Computed values

GaIn<sub>3</sub>Se<sub>2</sub>S<sub>2</sub> in #160 was studied in PET-OMat-S+D3(BJ) (machine-learned potential) (remark: without LO-TO splitting), where its highest optical phonon frequency at Γ equals 284 1/cm.
Within PET-OMat-S (machine-learned potential), Y4RuAg3 in P4/mmm is found to have a Voigt–Reuss–Hill shear modulus of 29.47 GPa, an aggregate Young's modulus Y (VRH) of 77.86 GPa, a C<sub>11</sub> of 112.0 GPa, a C<sub>12</sub> of 49.69 GPa, a C<sub>13</sub> of 57.94 GPa and a C<sub>33</sub> of 98.47 GPa.
Within r²SCAN, RbPBr<sub>6</sub> in #12 (+3% (001) biaxial strain) is found to have an energy relative to the unstrained structure of 2.256 meV atom⁻¹ and a mean in-plane stress σ<sub>∥</sub> (positive = tensile) of 0.313 GPa.
Within GGA-PBEsol, AgCaSiGe<sub>2</sub> in #107 is found to have a c-axis resistivity scaling figure of merit (ρ<sub>0λ</sub>) of 66.60 10⁻¹⁶ Ω m².
Au<sub>4</sub>Zn<sub>3</sub>Ca in #123 was studied in r²SCAN, where its E<sub>form</sub> equals -0.34 eV per atom.
Within GGA-PBEsol, AgYSrSSe<sub>2</sub> in #63 is found to have an E<sub>form</sub> of -1.59 eV per atom.
Within PET-OMAD-S (machine-learned potential), Al<sub>2</sub>InN<sub>3</sub> in #36 is found to have an E<sub>form</sub> of -1.00 eV per atom.
Zn<sub>2</sub>Hg<sub>3</sub>Te<sub>5</sub> in #119 was studied in DFT-LDA, where its C<sub>44</sub> equals 25.16 GPa, its Hill-averaged Poisson ratio equals 0.337, its v<sub>L</sub> (polycrystal) equals 3.170 km s⁻¹, its polycrystalline shear wave velocity equals 1.571 km s⁻¹ and its θ<sub>D</sub>^el equals 166.8 K.
TlAgTe in #187 was studied in vdW-DF3-opt2 (remark: doubtful: it includes the strain energy of another functional's geometry), where its E<sub>form</sub> equals -0.14 eV per atom. When TlAgTe (Pnma) is measured, the formation enthalpy is -63.59 kJ/mol (298 K, EMF).
MoSi<sub>5</sub>C<sub>6</sub> in #156 was studied in GGA-PBEsol, where its E<sub>form</sub> equals -0.08 eV per atom.
Ni3Sb in I4/mmm was studied in r²SCAN, where its DOS within ~0.4 eV of E<sub>F</sub> equals 0.809 states/eV per atom.
SnInTe<sub>3</sub> in #162 was studied in HSE06+D3(BJ), where its E<sub>form</sub> equals -0.23 eV per atom.
Within r²SCAN, ZnCd<sub>3</sub>S<sub>3</sub>Te in #156 (+1.5% (0001) biaxial strain) is found to have a computed smallest direct gap of 0.273 eV.
Zn<sub>2</sub>LuSbSO<sub>5</sub> in #1 was studied in GGA-PBEsol, where its average electron effective mass equals 0.24 mₑ.
Ti4Rh in R-3m was studied in MACE-MPA-0 (machine-learned potential), where its C<sub>44</sub> equals 48.82 GPa, its Hill-averaged Poisson ratio equals 0.366, its v<sub>L</sub> (polycrystal) equals 5.859 km s⁻¹, its polycrystalline shear wave velocity equals 2.691 km s⁻¹ and its θ<sub>D</sub>^el equals 358.3 K.
Within r2SCAN+rVV10, RhMo in #123 is found to have a DOS within ~0.2 eV of E<sub>F</sub> of 0.499 states/eV per atom, a mean Fermi speed of 7.455 10⁵ m/s, a ħω_p (directional average) of 7.541 eV, a Drude ħω_p (ab-plane component) of 7.727 eV, an intraband plasma energy for polarisation parallel to the c axis of 7.155 eV and a direction-averaged resistivity scaling figure of merit (ρ<sub>0λ</sub>) of 7.238 10⁻¹⁶ Ω m².
Within EAM (force field), Al<sub>2</sub>CuNi in #225 (remark: without LO-TO splitting) is found to have a highest optical phonon frequency at Γ of 257 1/cm.
Within r²SCAN, cubic antiperovskite AlLa<sub>3</sub>N is found to have a mean atomic volume of 26.5 Å³ per atom.
ZnMg<sub>4</sub>S<sub>2</sub>Se<sub>3</sub> in #44 was studied in optB88-vdW, where its computed energy band gap equals 2.52 eV.
Within GGA-PBEsol, Cu3Au2Sn in C2/m (-3% biaxial strain in the (010) plane) is found to have a mean atomic volume of 15.2 Å³ per atom.
CsSiH3 in P21/m was studied in HSE, where its computed energy band gap equals 2.80 eV.
Within HSE, rhombohedral nickel carbide is found to have a mean atomic volume of 9.5 Å³ per atom.
ordered Al0.5In0.25Ga0.25Te0.5Se0.25S0.25 in Cm, monoclinic was studied in PET-OMat-S+D3(BJ) (machine-learned potential), where its E<sub>form</sub> equals -0.47 eV per atom.
Within AM05, tantalum monoxide (TaO) in #129 (-1.2% uniaxial deformation along [001]) is found to have a mean atomic volume of 11.2 Å³ per atom. Measurements on unstrained TaO (Fm-3m) find a volume of 10.50 Å³/atom (diffraction).